Simulation summary

crystal; space group; system; functional; result; lab value
PrAgSb2; P4/nmm; -; r2SCAN meta-GGA; "DOS near EF (about ±0.2 eV) 0.695 states/eV per atom; near-EF spin polarization 57.21 %; largest local magnetic moment (spin contribution) 1.948 Bohr magnetons"; ordered moment = 2.95 μB (for Pr, give or take 0.1, at 1.4 K, by neutron diffraction, on a powder)
FeIr2Rh; I4/mmm; -; DFT (PBEsol); "DOS near EF (about ±0.2 eV) 1.044 states/eV per atom; Fermi-surface average of vF 3.769 10⁵ m/s; near-EF spin polarization 6.86 %; GH 170.4 GPa; isotropic Young's modulus in the Voigt–Reuss–Hill (VRH) scheme 428.9 GPa; elastic stiffness constant C11 462.6 GPa"; -
Fe2Co5Si (100) surface; Pbam; 12.0 Å slab; r2SCAN+rVV10; "DOS near EF (about ±0.2 eV) 0.580 states/eV per atom; near-EF spin polarization -41.61 %; largest local magnetic moment (spin contribution) 3.222 Bohr magnetons"; -
TaV2Si6; C222; (001) surface, 6.4 Å film; r2SCAN+SOC; DOS near EF (about ±0.2 eV) 0.786 states/eV per atom; -
Zr3PtN; Cmcm; (110) surface, 9.6 Å film; DFT (PBEsol); DOS near EF (about ±0.2 eV) 0.724 states/eV per atom; -
La3Co (001) surface; Pnma; 16.2 Å slab; DFT (PBEsol); DOS near EF (about ±0.2 eV) 1.184 states/eV per atom; -
Hf2ZnIn (110) surface; P4/mmm; 4.3 Å slab; r2SCAN+SOC; DOS near EF (about ±0.2 eV) 1.541 states/eV per atom; -
Zr5RuCo4; P4/mmm; -; DFT (PBEsol); "DOS near EF (about ±0.2 eV) 0.998 states/eV per atom; GH 48.49 GPa; isotropic Young's modulus in the Voigt–Reuss–Hill (VRH) scheme 131.2 GPa; elastic stiffness constant C11 230.9 GPa; elastic stiffness constant C12 98.15 GPa; elastic stiffness constant C13 117.2 GPa"; -